LuF3 (P63/mmc)
functional: r2SCAN meta-GGA
CBM effective mass: 0.45 m_0

rhombohedral Ti2ZnN (#166), uniaxially strained by +2.4% along [1-100]
functional: WC
theoretical band gap Eg: 0.00 eV

monoclinic ZrPt2Se4Te2 (#8)
functional: HSE06+D3(BJ)
theoretical lowest direct band-gap energy E_dir: 0.679 eV

trigonal Pb2In2S3Po2 (#164)
functional: HISS
theoretical band gap Eg: 0.41 eV

trigonal Ga2Al4N5As (#156)
functional: optPBE-vdW
mean density of states in a window of roughly ±0.4 eV centred on EF: 0.168 states/eV per atom

monoclinic Ge6Si5C3 (#8), uniaxially strained by +2% along [001]
functional: GFN1-xTB (tight binding)
mean density of states in a window of roughly ±0.4 eV centred on EF: 0.102 states/eV per atom

orthorhombic Cs2MgSi (#63)
functional: DFT-LDA
remark: doubtful: it includes the strain energy of another functional's geometry
formation enthalpy: 0.00 eV per atom

hexagonal NbC (#194)
functional: MEAM (force field)
Debye temperature ΘD from the average sound velocity: 655.0 K
lab value: NbC (NaCl type, Fm-3m): Debye temperature 740 K (from elastic constants)

tetragonal CoPdCu4Zn6 (#139)
functional: HISS
cell volume per atom: 12.9 Å^3/atom

CS2 (Cmce)
functional: r2SCAN+D3(BJ)
minimum optical phonon frequency ω_min at the Γ point (imaginary modes negative): 38.65 cm⁻¹

monoclinic NaInAs (#12), (001) biaxial strain, ε = +1%
functional: BLYP
mean density of states in a window of roughly ±0.2 eV centred on EF: 0.087 states/eV per atom

trigonal PbSb2O6 (#162), uniaxially strained by -0.75% along [1-100]
functional: SevenNet-l3i5 (machine-learned potential)
cell volume per atom: 15.3 Å^3/atom
lab value: unstrained PbSb2O6 (P-31m): volume 14.49 Å³/atom (diffraction)

tetragonal ScZrRuIn (#99)
functional: GGA-PBEsol
remark: without LO-TO splitting
maximum zone-center phonon frequency (no LO-TO splitting): 266 cm⁻¹

orthorhombic Be2ZnSSe2 (#36)
functional: GGA-PBEsol
cell volume per atom: 17.6 Å^3/atom

orthorhombic BaAu2GeS2Se2 (#18)
functional: HSE06 hybrid DFT
theoretical band gap Eg: 1.72 eV

Ag9Cu (Pmmm)
functional: DFT-LDA
remark: doubtful: the k-mesh, or the interpolation on it, may be too coarse
mean density of states in a window of roughly ±0.2 eV centred on EF: 0.256 states/eV per atom

monoclinic ordered In0.625Ga0.375Se (#6)
functional: GGA-PBEsol
density ρ: 6.090 g/cm³
average nearest-neighbor distance: 2.573 Å
lattice parameter a: 4.477 Å
b lattice parameter: 4.012 Å
lattice constant c: 21.48 Å
cell angle beta (conventional cell): 90.24 degrees

triclinic Ag2MgGeSe2Te2 (#1)
functional: GGA-PBEsol
mean density of states in a window of roughly ±0.4 eV centred on EF: 0.379 states/eV per atom

trigonal W2V2STe7 (#156), (0001) biaxial strain, ε = +2%
functional: rev-vdW-DF2
magnetic moment per atom: 0.15 μ_B/atom

triclinic Al2TaNbO8 (#2)
functional: B3PW91
theoretical band gap Eg: 5.17 eV

monoclinic Na2ScTiSe4 (#10)
functional: optPBE-vdW
formation enthalpy: -1.43 eV per atom

orthorhombic CCl2F3I (#64), uniaxially strained by +1.2% along [001]
functional: r2SCAN+D3(BJ)
lattice parameter a: 6.860 Å
b lattice parameter: 7.988 Å
lattice constant c: 21.59 Å
density ρ: 2.996 g/cm³
average nearest-neighbor distance: 1.783 Å
shortest center-to-vertex distance in the F coordination polyhedron: 1.310 Å

rhombohedral RuPt2AgCu4 (#166), (11-20) biaxial strain, ε = +1%
functional: PET-OMat-S (machine-learned potential)
strain energy: 2.367 meV atom⁻¹
mean in-plane stress σ∥ (positive = tensile): 2.692 GPa

tetragonal VPt3Zn2 (#123), (001) biaxial strain, ε = +0.8%
functional: OFR2
theoretical band gap Eg: 0.00 eV